NaZnAs (sodium zinc arsenide) (space group P4/nmm, tetragonal)
functional: DFT (PBEsol)
cell parameter a: 4.121 Å
c: 7.046 Å
observed: a = 4.176 Å

Y4P2S3 (space group P-6m2, hexagonal)
functional: PET-OMat-S (machine-learned potential)
cell volume per atom: 24.9 Å³/atom

Nb3Sb (niobium antimonide) (space group P42/mmc, tetragonal), ε_biaxial = -2.4%, strain plane (001)
functional: DFT (LDA)
density of states within about 0.4 eV of the Fermi energy: 0.553 states/eV per atom

Ba4Cl5F3 (space group Pm, monoclinic)
functional: PBE+D3(BJ)
remark: doubtful: the cell and its end members may not have kept one structure
energy relative to the composition-weighted average of BaF2 and BaCl2 in their Pnma forms: 26.18 meV atom⁻¹

Sn2GeSiO8 (space group Cmm2, orthorhombic)
functional: HSE03
computed max. energy gap near E_F: 3.102 eV
computed occupied-unoccupied gap: 3.102 eV

BaLa2HfO6 (barium lanthanum hafnium oxide), (001) thin film, thickness t ≈ 9 Å (ordered-cell indices), Y substitution at the outermost La sites
functional: DFT (PBEsol)
average nearest-neighbour interatomic distance: 2.157 Å
separation of the outermost nuclei along the surface normal: 7.695 Å
separation between a replacement atom and the closest atom in the rest of the thin film: 2.101 Å

theta-aluminum(III) oxide (space group C2/m, monoclinic), (100) surface, t_film = 5.8 Å
functional: r2SCAN+D3(BJ)-ATM
computed energy gap: 5.20 eV
observed: bulk Al2O3 (θ, C2/m): band gap = 7.4 eV

MoTe2 (space group P21/m)
functional: r2SCAN+D3(BJ)
density of states within about 0.4 eV of the Fermi energy: 0.295 states/eV per atom

FeB-type manganese monoboride (space group Pnma, orthorhombic), (001) surface, t_film = 8.2 Å
functional: DFT (PBE)
total magnetic moment per atom: 0.79 μB/atom

SnGe4Se2Te3 (space group Cm, monoclinic)
functional: PET-OMat-S (machine-learned potential)
formation energy: -0.18 eV per atom

HfZr2CN2 (space group P3m1), neutral N vacancy (next to 6 Zr), 24-atom cell
functional: DFT (r2SCAN)
density of states within about 0.4 eV of the Fermi energy: 0.276 states/eV per atom

half-Heusler MgCuSb (space group F-43m, cubic), Cd_Cu defect, substitution level 1/8
functional: DFT (PBEsol)
cell parameter a: 6.249 Å
avg. dopant–NN distance (8 neighbors): 2.843 Å
change in average atomic volume: 4.074 %